Formula & Space group & System & Theory & Remark & Result & experiment \\
\hline
Mg2AgAlS4 & I-42m & - & r²SCAN & - & lattice constant a 5.718 Å; lattice constant c 10.75 Å; density 2.945 g/cm³; mean distance to the nearest neighbour 2.345 Å; mean distance from Mg to its 4 nearest neighbours 2.448 Å & - \\
CdZnS2 & P-4m2 & at 0.5 GPa & r²SCAN & - & lattice constant a 3.946 Å; lattice constant c 5.699 Å; density 4.527 g/cm³; mean distance to the nearest neighbour 2.393 Å; shortest distance from S to its first shell of neighbours 2.348 Å; longest distance from S to its first shell of neighbours 2.525 Å & - \\
Ga$_6$AuLa & P4/mmm & at 20 GPa & r²SCAN & - & lattice constant a 4.257 Å; lattice constant c 7.381 Å; density 9.362 g/cm³; mean distance to the nearest neighbour 2.509 Å; shortest distance from La to its first shell of neighbours 3.177 Å; longest distance from La to its first shell of neighbours 3.221 Å & - \\
double perovskite Ba2ScNbO6 & Fm-3m & - & HSE & - & lattice constant a 8.213 Å; density 6.096 g/cm³; mean distance to the nearest neighbour 2.185 Å & a = 8.234 Å (X-ray powder diffraction) \\
TaTi$_2$S$_5$Se & P3m1 & at 6 GPa & r²SCAN+D3(BJ) & - & lattice constant a 3.339 Å; lattice constant c 16.41 Å; density 5.408 g/cm³; mean distance to the nearest neighbour 2.418 Å; shortest distance from Ti to its first shell of neighbours 2.384 Å; longest distance from Ti to its first shell of neighbours 2.395 Å & - \\
ZnCdMg$_2$Se$_4$ & P$\bar{4}$m2 & -2% biaxial strain in the (110) plane & r²SCAN & - & lattice constant a 4.196 Å; lattice constant c 11.64 Å; density 4.396 g/cm³; mean distance to the nearest neighbour 2.534 Å; shortest distance from Cd to its first shell of neighbours 2.631 Å; longest distance from Cd to its first shell of neighbours 2.631 Å & - \\
B$_2$PAs & I$\bar{4}$2d & -1.5% uniaxial strain along [110] & r²SCAN & - & lattice constant a 4.625 Å; lattice constant c 9.335 Å; density 4.242 g/cm³; mean distance to the nearest neighbour 1.979 Å; shortest distance from B to its first shell of neighbours 1.955 Å; longest distance from B to its first shell of neighbours 2.066 Å & - \\
InWO$_4$ & Cmmm & - & r²SCAN & - & lattice constant a 6.769 Å; lattice constant b 6.997 Å; lattice constant c 3.050 Å; density 8.337 g/cm³; mean distance to the nearest neighbour 1.979 Å; shortest distance from In to its first shell of neighbours 2.134 Å & - \\
Cu$_2$Si & Immm & - & r²SCAN & - & lattice constant a 2.725 Å; lattice constant b 3.553 Å; lattice constant c 7.412 Å; density 7.179 g/cm³; mean distance to the nearest neighbour 2.468 Å & - \\
Si-I & - & - & r²SCAN & - & lattice constant a 5.444 Å; density 2.312 g/cm³; mean distance to the nearest neighbour 2.357 Å & a = 5.43 Å (298 K), density = 2.33 g/cm³ (cubic, 298 K) \\
cubic perovskite SrSiO$_3$ & - & at 10 GPa & r²SCAN & - & lattice constant a 3.609 Å; density 5.782 g/cm³; mean distance to the nearest neighbour 1.954 Å & SrSiO3 (hexagonal SrSiO3) at ambient pressure: density = 3.65 g/cm³ (single crystal) \\
GaNiIr$_2$ & P4/mmm & - & GGA-PBEsol & - & lattice constant a 4.190 Å; lattice constant c 2.944 Å; density 16.47 g/cm³; mean distance to the nearest neighbour 2.561 Å & - \\
V$_5$TiSb$_2$ & P$\bar{4}$m2 & - & r²SCAN & - & lattice constant a 4.959 Å; lattice constant c 4.946 Å; density 7.454 g/cm³; mean distance to the nearest neighbour 2.545 Å & - \\
MgTe & F$\bar{4}$3m & - & r²SCAN & - & lattice constant a 6.460 Å; density 3.742 g/cm³; mean distance to the nearest neighbour 2.797 Å; mean distance from Mg to its 4 nearest neighbours 2.797 Å & a = 6.42 Å (zincblende); MgTe (wurtzite, P63mc): density = 3.85 g/cm³ \\
Cu$_2$Cd$_2$Ca$_3$As$_4$ & P$\bar{3}$m1 & -0.75% biaxial strain in the (11-20) plane & r²SCAN & - & lattice constant a 4.243 Å; lattice constant c 15.03 Å; density 5.438 g/cm³; mean distance to the nearest neighbour 2.678 Å; shortest distance from Cd to its first shell of neighbours 2.646 Å; longest distance from Cd to its first shell of neighbours 3.106 Å & - \\
MnCo2CuN & P4/mmm & - & r²SCAN & - & lattice constant a 3.727 Å; lattice constant c 3.889 Å; density 7.696 g/cm³; mean distance to the nearest neighbour 2.034 Å & - \\
V$_2$ZnO$_4$ & Fd$\bar{3}$m & - & r²SCAN & not the ground state & lattice constant a 8.376 Å; density 5.228 g/cm³; mean distance to the nearest neighbour 1.973 Å & a = 8.393 Å (spinel), density = 5.16 g/cm³ (spinel, X-ray density) \\
bcc Mo & - & +0.8% biaxial strain in the (111) plane & r²SCAN & - & lattice constant a 3.159 Å; density 10.11 g/cm³; mean distance to the nearest neighbour 2.708 Å; shortest distance from Mo to its first shell of neighbours 2.708 Å; longest distance from Mo to its first shell of neighbours 2.745 Å; strain normal to the (111) plane -0.715 % & unstrained Mo (Im-3m): a = 3.15 Å; unstrained Mo (bc cubic, Im-3m): density = 10.2 g/cm³ (293 K) \\
SnTi & P6$_3$/mmc & - & r²SCAN & - & lattice constant a 3.916 Å; lattice constant c 6.695 Å; density 6.221 g/cm³; mean distance to the nearest neighbour 2.813 Å & - \\
La$_2$SbTe & C2/m & - & r²SCAN & - & lattice constant a 6.530 Å; lattice constant b 6.521 Å; lattice constant c 6.520 Å; density 6.306 g/cm³; mean distance to the nearest neighbour 3.260 Å; mean distance from Sb to its 6 nearest neighbours 3.262 Å & - \\
Bi$_3$CuO$_6$ & P2/m & - & HSE & - & lattice constant a 4.007 Å; lattice constant b 5.546 Å; lattice constant c 6.739 Å; density 8.921 g/cm³; mean distance to the nearest neighbour 2.050 Å; β of the conventional cell 102.1 ° & - \\
InGa2As2Sb & Cm & - & r²SCAN & - & lattice constant a 18.46 Å; lattice constant b 4.221 Å; lattice constant c 8.475 Å; density 5.440 g/cm³; mean distance to the nearest neighbour 2.536 Å; β of the conventional cell 103.5 ° & - \\
Sb$_3$Se$_2$ & R$\bar{3}$m & -2.4% biaxial strain in the (0001) plane & r²SCAN & - & lattice constant a 4.003 Å; lattice constant c 30.29 Å; density 6.200 g/cm³; mean distance to the nearest neighbour 2.849 Å; shortest distance from Se to its first shell of neighbours 2.852 Å; longest distance from Se to its first shell of neighbours 3.441 Å & - \\
Sr$_3$BaO$_4$ & Pm$\bar{3}$m & at 8 GPa & r²SCAN & - & lattice constant a 5.144 Å; density 5.663 g/cm³; mean distance to the nearest neighbour 2.572 Å; shortest distance from Sr to its first shell of neighbours 2.572 Å; longest distance from Sr to its first shell of neighbours 2.572 Å; change in volume -7.394 % & - \\
AgLaCaTe$_3$ & P2$_1$/m & - & r²SCAN & - & lattice constant a 9.045 Å; lattice constant b 4.391 Å; lattice constant c 9.860 Å; density 5.821 g/cm³; mean distance to the nearest neighbour 3.018 Å; β of the conventional cell 102.7 ° & - \\
Al$_2$GaPAs$_2$ & I$\bar{4}$m2 & +1.2% biaxial strain in the (001) plane & GGA-PBEsol & - & lattice constant a 4.013 Å; lattice constant c 16.57 Å; density 3.791 g/cm³; mean distance to the nearest neighbour 2.426 Å; shortest distance from As to its first shell of neighbours 2.453 Å; longest distance from As to its first shell of neighbours 2.456 Å & - \\
NH$_4$At & Imm2 & -1% biaxial strain in the (001) plane & r²SCAN & - & lattice constant a 5.336 Å; lattice constant b 7.352 Å; density 3.699 g/cm³; mean distance to the nearest neighbour 1.298 Å; shortest distance from At to its first shell of neighbours 2.652 Å; longest distance from At to its first shell of neighbours 2.872 Å & - \\
AgCoBa$_2$C & P4/mmm & at 6 GPa & r²SCAN & - & lattice constant a 5.642 Å; lattice constant c 3.563 Å; density 6.639 g/cm³; mean distance to the nearest neighbour 2.508 Å; shortest distance from Co to its first shell of neighbours 1.782 Å; longest distance from Co to its first shell of neighbours 1.782 Å & - \\
Ti4N5 & I4/m & - & r²SCAN & - & lattice constant a 6.661 Å; lattice constant c 4.127 Å; density 4.742 g/cm³; mean distance to the nearest neighbour 2.038 Å & - \\
YScIn2N4 & C2/m & - & r²SCAN & - & lattice constant a 10.77 Å; lattice constant b 3.336 Å; lattice constant c 5.799 Å; density 6.798 g/cm³; mean distance to the nearest neighbour 2.303 Å; β of the conventional cell 100.2 ° & - \\
PbSn$_3$Si$_2$ & Imm2 & +3.6% biaxial strain in the (100) plane & r²SCAN & - & lattice constant a 4.296 Å; lattice constant b 4.591 Å; lattice constant c 19.57 Å; density 5.331 g/cm³; mean distance to the nearest neighbour 2.706 Å; shortest distance from Pb to its first shell of neighbours 2.759 Å & - \\
PbB$_2$SnO$_6$ & R$\bar{3}$ & +2% uniaxial strain along [0001] & r²SCAN & - & lattice constant a 4.955 Å; lattice constant c 17.27 Å; density 6.017 g/cm³; mean distance to the nearest neighbour 1.565 Å; shortest distance from B to its first shell of neighbours 1.376 Å; longest distance from B to its first shell of neighbours 1.376 Å & - \\